Simulation summary

hexagonal mercury(I) fluoride (HgF) [P6$_{3}$mc] by r2SCAN+D3(BJ) => cell volume per atom 17.1 Å^3/atom; vs experimental value: HgF (I4/mmm): volume 18.25 Å³/atom (diffraction)
hexagonal CoIrSi [P6$_{3}$/mmc] by SevenNet-l3i5 (machine-learned potential) => E$_{form}$ -0.37 eV/atom